Computed values

NiC$_{2}$N$_{2}$S$_{2}$ (space group C2/m), neutral N vacancy defect, 42-site supercell
functional: HSE06
calculated widest gap near the Fermi level: 1.382 eV
calculated gap between filled and empty levels: 0.693 eV
net spin moment of the cell: 11 μB
largest spin moment on one atom: 1.604 μB
expt.: undoped NiC2N2S2 (C2/m): band gap = 2.5 eV (powder, diffuse reflectance)

α-technetium trichloride, I incorporated on the Cl sublattice (site 2 of 3), substitution level 1/18
functional: HSE06
calculated widest gap near the Fermi level: 1.244 eV
calculated gap between filled and empty levels: 1.244 eV

ZrHf$_{4}$S$_{5}$Se$_{5}$ (space group P3m1)
functional: HSE06+D3(BJ)
calculated widest gap near the Fermi level: 0.782 eV
calculated gap between filled and empty levels: 0.782 eV

ilmenite-type zinc metagermanate (space group R-3), Au incorporated on the Ge sublattice, substitution level 1/8
functional: HSE06
calculated widest gap near the Fermi level: 2.165 eV
calculated gap between filled and empty levels: 2.165 eV
net spin moment of the cell: 1 μB
largest spin moment on one atom: 0.387 μB

Ge$_{3}$PO$_{4}$F$_{3}$ (space group P1), neutral O vacancy defect (site 2 of 4), 33-site supercell
functional: HLE16
calculated widest gap near the Fermi level: 4.427 eV
calculated gap between filled and empty levels: 4.427 eV

YKFr$_{2}$Br$_{6}$ (space group Fm-3m)
functional: DD-r²SCANH
calculated widest gap near the Fermi level: 6.920 eV
calculated gap between filled and empty levels: 6.920 eV

InSb (space group P3m1)
functional: PBE0+SOC
calculated widest gap near the Fermi level: 0.614 eV
calculated gap between filled and empty levels: 0.614 eV
expt.: InSb (cubic, F-43m): band gap = 0.18 eV (300 K)

tungsten dinitride (WN$_{2}$) (space group Fd-3m), Ta incorporated on the W sublattice, substitution level 1/8
functional: TPSSh
remark: doubtful: the moment doesn't fit the electron count, so bands are partly filled on this k-mesh
calculated widest gap near the Fermi level: 1.180 eV
calculated gap between filled and empty levels: 0.000 eV
net spin moment of the cell: 0.501 μB
largest spin moment on one atom: 0.042 μB

PdCs$_{2}$Sb$_{2}$ (space group C2/c), Pt incorporated on the Pd sublattice, substitution level 1/6
functional: r2SCAN
calculated widest gap near the Fermi level: 0.977 eV
calculated gap between filled and empty levels: 0.977 eV

LaYCu2O2Te2 (space group P4mm), neutral O vacancy, 32-atom cell
functional: TASK
calculated widest gap near the Fermi level: 1.240 eV
calculated gap between filled and empty levels: 1.240 eV

Cs3RbAu2Sb2 (space group Pm), Se substituting for Sb (site 2 of 2), 1 in 8
functional: HSE06
calculated widest gap near the Fermi level: 1.023 eV
largest spin moment on one atom: 0.052 μB

Zn$_{3}$Cd$_{3}$S$_{4}$Se$_{2}$ (space group P-4m2), neutral S vacancy defect (site 2 of 2), 24-site supercell
functional: rev-vdW-DF2
calculated widest gap near the Fermi level: 1.024 eV
calculated gap between filled and empty levels: 1.024 eV

bismuth indate (BiInO$_{3}$) (space group Pnma), Ge incorporated on the Bi sublattice, substitution level 1/8
functional: HISS
calculated widest gap near the Fermi level: 2.668 eV
calculated gap between filled and empty levels: 2.668 eV
net spin moment of the cell: 1 μB
largest spin moment on one atom: 0.174 μB

In3GaAl3As7 (space group Imm2), neutral As vacancy (site 2 of 7), 28-atom cell
functional: r2SCAN
calculated widest gap near the Fermi level: 0.387 eV
calculated gap between filled and empty levels: 0.000 eV

germanium telluride (GeTe), freestanding sheet
functional: HSE06
calculated widest gap near the Fermi level: 2.419 eV
calculated gap between filled and empty levels: 2.419 eV

cobalt(III) chloride (CoCl$_{3}$) (space group C2/m)
functional: HSE06
calculated widest gap near the Fermi level: 3.290 eV
calculated gap between filled and empty levels: 3.290 eV

Al$_{2}$In$_{2}$P$_{3}$As (space group P3m1), Hg incorporated on the Al sublattice (next to 1 As and 3 P), substitution level 1/8
functional: HSE06
calculated widest gap near the Fermi level: 1.977 eV
calculated gap between filled and empty levels: 0.000 eV

Bi$_{3}$SbTe$_{6}$ (space group P2$_{1}$/m), Si incorporated on the Bi sublattice (site 2 of 3), substitution level 1/12
functional: r2SCAN
calculated widest gap near the Fermi level: 0.318 eV
calculated gap between filled and empty levels: 0.000 eV

tribarium silicate (Ba$_{3}$SiO$_{5}$) (space group I4/mcm), Nb incorporated on the Si sublattice, substitution level 1/4
functional: r2SCAN
remark: doubtful
calculated widest gap near the Fermi level: 2.771 eV

AlInZnO$_{4}$ (space group Cmcm), neutral O vacancy defect (next to 1 Al, 1 In and 1 Zn), 28-site supercell
functional: HSE06
calculated widest gap near the Fermi level: 2.687 eV
calculated gap between filled and empty levels: 2.687 eV

Zn$_{2}$Cd$_{2}$MgO$_{5}$ (space group Cm), Al incorporated on the Cd sublattice (site 1 of 2), substitution level 1/10
functional: HSE06
calculated widest gap near the Fermi level: 1.867 eV
calculated gap between filled and empty levels: 0.000 eV

Ti$_{2}$PbCaO$_{6}$ (space group Amm2)
functional: HISS
calculated widest gap near the Fermi level: 4.164 eV
calculated gap between filled and empty levels: 4.164 eV

ilmenite magnesium titanate
functional: r²SCAN+rVV10
calculated widest gap near the Fermi level: 4.066 eV
calculated gap between filled and empty levels: 4.066 eV
expt.: band gap = 3.7 eV (298 K)

Ag$_{6}$GeSO$_{8}$ (space group I4$_{1}$/amd)
functional: PBEsol0
remark: doubtful
calculated widest gap near the Fermi level: 1.494 eV